Simulation summary

With SevenNet-l3i5 (machine-learned potential), we obtain for NaBaLaTeO6 [F-43m] a lowest optical-branch frequency at the BZ center (negative for an imaginary mode) of -208.0 cm-1.
Calculations on Ru2TaTi [No. 225] with GGA-PBEsol yield a lowest optical-branch frequency at the BZ center (negative for an imaginary mode) of 168.2 cm-1.
With GGA-PBE, we obtain for ordered Ga0.5Al0.5N [No. 156] (biaxially strained by +0.75% in the (0001) plane) a lowest optical-branch frequency at the BZ center (negative for an imaginary mode) of 184.5 cm-1, a direction-averaged optical dielectric constant of 5.197, a zero-frequency electronic refractive index (directional average) of 2.280 and a birefringence n∥ − n⊥ relative to the optic axis of 0.031. When Ga0.5Al0.5N (alloy, P63mc) is measured, the electronic permittivity is 4.4 (film, in the basal plane, infrared ellipsometry).
Calculations on CuPt-ordered GaAlAs2 [R3m] (-3% uniaxial strain along [1-100]) with PET-OMat-S (machine-learned potential) yield a lowest optical-branch frequency at the BZ center (negative for an imaginary mode) of 61.97 cm-1.
Calculations on Co2IrSi6 [No. 71] with PET-OMat-S (machine-learned potential) yield a lowest optical-branch frequency at the BZ center (negative for an imaginary mode) of 109.0 cm-1.
With r²SCAN, we obtain for ordered GaAs0.875P0.125 [No. 156] (biaxially strained by -2.4% in the (0001) plane) a lowest optical-branch frequency at the BZ center (negative for an imaginary mode) of 32.09 cm-1.
With GGA-PBE, we obtain for ordered Sn0.5Ge0.5O2 [No. 30] a lowest optical-branch frequency at the BZ center (negative for an imaginary mode) of 144.7 cm-1.
Calculations on ordered Cd0.5Hg0.5S [No. 115] with GGA-PBEsol yield a lowest optical-branch frequency at the BZ center (negative for an imaginary mode) of 34.00 cm-1.
Calculations on YSc2N3 [Cmcm] (-2.25% uniaxial strain along [010]) with PET-OMat-S (machine-learned potential) yield a lowest optical-branch frequency at the BZ center (negative for an imaginary mode) of 116.4 cm-1.
With GGA-PBE, we obtain for a two-dimensional structure of tungsten(IV) telluride (biaxial in-plane strain ε = +1.6%) a lowest optical-branch frequency at the BZ center (negative for an imaginary mode) of 117.8 cm-1.
With PET-OMat-S (machine-learned potential), we obtain for CrBaSb2 [No. 139] (remark: not the ground state) a lowest optical-branch frequency at the BZ center (negative for an imaginary mode) of -102.4 cm-1.
Calculations on RuMo2N3 [No. 187] with GGA-PBEsol yield a lowest optical-branch frequency at the BZ center (negative for an imaginary mode) of -183.9 cm-1.
With GGA-PBEsol, we obtain for cubic aluminum monophosphide (biaxially strained by +1% in the (111) plane) a lowest optical-branch frequency at the BZ center (negative for an imaginary mode) of 425.1 cm-1, a direction-averaged optical dielectric constant of 8.356, a zero-frequency electronic refractive index (directional average) of 2.891 and a birefringence n∥ − n⊥ relative to the optic axis of -0.017. Experiment gives unstrained AlP (F-43m) an electronic permittivity of 7.54. Experiment gives unstrained AlP (zincblende, F-43m) a refractive index of 3 (300 K).
With Tersoff (force field), we obtain for CSi3 [P3m1] (+0.5% uniaxial strain along [0001]) a lowest optical-branch frequency at the BZ center (negative for an imaginary mode) of 201.9 cm-1.
With SevenNet-0 (machine-learned potential), we obtain for Pb2SrF6 [I4/mmm] a lowest optical-branch frequency at the BZ center (negative for an imaginary mode) of -99.46 cm-1.
Calculations on delta-titanium(III) nitride (-4.5% biaxial strain in (001), no Poisson relaxation) with LDA yield a lowest optical-branch frequency at the BZ center (negative for an imaginary mode) of 543.3 cm-1.
Calculations on Mn3Fe2 [No. 139] with PET-OMat-S (machine-learned potential) (remark: not the ground state) yield a lowest optical-branch frequency at the BZ center (negative for an imaginary mode) of 159.5 cm-1.
Calculations on ordered NaTa0.5Nb0.5O3 [No. 148] with SevenNet-0 (machine-learned potential) yield a lowest optical-branch frequency at the BZ center (negative for an imaginary mode) of -122.6 cm-1.
With GGA-PBEsol, we obtain for wurtzite indium monoarsenide a lowest optical-branch frequency at the BZ center (negative for an imaginary mode) of 38.09 cm-1.
With MACE-MPA-0+D3(BJ) (machine-learned potential), we obtain for Sb2SSeTe [No. 160] (biaxially strained by +1.5% in the (0001) plane) a lowest optical-branch frequency at the BZ center (negative for an imaginary mode) of 57.61 cm-1.
Calculations on CdBaPF [No. 129] (biaxially strained by +1.5% in the (001) plane) with LDA yield a lowest optical-branch frequency at the BZ center (negative for an imaginary mode) of 61.23 cm-1.
With PET-OMat-S (machine-learned potential), we obtain for Ga2Mo3Ta3C4 [No. 156] a lowest optical-branch frequency at the BZ center (negative for an imaginary mode) of 50.37 cm-1.
With RPBE, we obtain for In2CaP2 [No. 194] (with the lattice vectors of SrIn2P2) a lowest optical-branch frequency at the BZ center (negative for an imaginary mode) of 37.26 cm-1.
With PET-OMat-S (machine-learned potential), we obtain for AuAgSr2Sb2 [No. 187] a lowest optical-branch frequency at the BZ center (negative for an imaginary mode) of 28.20 cm-1.